With r²SCAN, we obtain for alamosite (lead metasilicate) a formation energy of -2.4 eV/atom. In the lab, PbSiO3 (P2/c) shows a formation enthalpy of -273.83 kcal/mol, or -2.3749 eV/atom (alamosite).

Calculations on chromium(II) orthosilicate (space group Fddd) with HSEsol yield a formation energy of -2.4 eV/atom.

Calculations on B33 NiZr (space group Cmcm) with r2SCAN+rVV10 yield a formation energy of -0.5 eV/atom. When it is measured, the formation enthalpy is -101 kJ/mol (298 K, direct synthesis calorimetry).

With AM05, we obtain for orthorhombic palladium diselenide a formation energy of -0.3 eV/atom.

With revTPSS, we obtain for Cr<sub>5</sub>B<sub>3</sub> (space group I4/mcm) a formation energy of -0.5 eV/atom. In experiments on Cr5B3 (I4/mcm), the formation enthalpy is -248.9 kJ/mol (tetragonal, 298 K).

With HSE, we obtain for gadolinium aluminate perovskite a formation energy of -3.4 eV/atom. In experiments on it, the formation enthalpy is -1785 kJ/mol (perovskite, 298 K).

Calculations on ThSi2-type barium digermanide with RPBE yield a formation energy of -0.5 eV/atom.

With r2SCAN+D3, we obtain for sapphire (alumina) a formation energy of -3.4 eV/atom. In the lab, it shows a formation enthalpy of -1675.7 kJ/mol (rhombohedral, 298 K).

With optB86b-vdW, we obtain for VAgK<sub>2</sub>S<sub>4</sub> (space group Fddd) a formation energy of -1.0 eV/atom.

Calculations on Heusler InTiPd<sub>2</sub> with PBE0 yield a formation energy of -0.7 eV/atom.

Calculations on chromium gallium carbide (space group P6<sub>3</sub>/mmc) with HSEsol yield a formation energy of 0.0 eV/atom.

With HSEsol, we obtain for Ni3Ti-type Pd<sub>3</sub>Zr a formation energy of -1.0 eV/atom. Experiment gives it a formation enthalpy of -337.6 kJ/mol (powder, direct synthesis calorimetry).